Calculated properties

sillimanite (Al$_2$SiO$_5$), -0.8% equibiaxial strain in (100) by DFT-r2SCAN -> volume 10.3 Å³/atom [experiment: unstrained Al2SiO5 (Pnma): volume = 10.38 Å³/atom (298 K, diffraction)]
MoSi2-type AlAu$_2$ by DFT-PBE -> density of states within about 0.2 eV of the Fermi level 0.239 states/eV per atom, mean Fermi velocity 11.64 10⁵ m/s
Mg$_2$LaNbO$_6$ in #12 by MACE-MPA-0 (machine-learned potential) -> shear modulus (Hill average) 41.35 GPa, Young's modulus (Hill average) 111.2 GPa, Poisson's ratio (Hill average) 0.344, longitudinal speed of sound in a polycrystal 6.222 km/s, transverse speed of sound in a polycrystal 3.032 km/s, elastic Debye temperature 421.8 K
HfZr$_3$S$_8$ in #38 by PBE0@PBE -> calculated smallest direct gap 2.653 eV
FeAsCl in #31, at 5 GPa by r2SCAN0 -> calculated band gap 2.38 eV
ZrMo$_3$Fe$_3$Si$_6$ in #35, at 15 GPa by SevenNet-0 (machine-learned potential) (remark: not the ground state) -> volume 13.1 Å³/atom
FeTe, 2D slab by MACE-MPA-0 (machine-learned potential) (remark: without LO-TO splitting) -> highest zone-center phonon 248 cm-1
TiSi$_3$C$_4$ in #156, uniaxially strained by -4.5% along [11-20] by PET-OMAD-S (machine-learned potential) -> volume 10.7 Å³/atom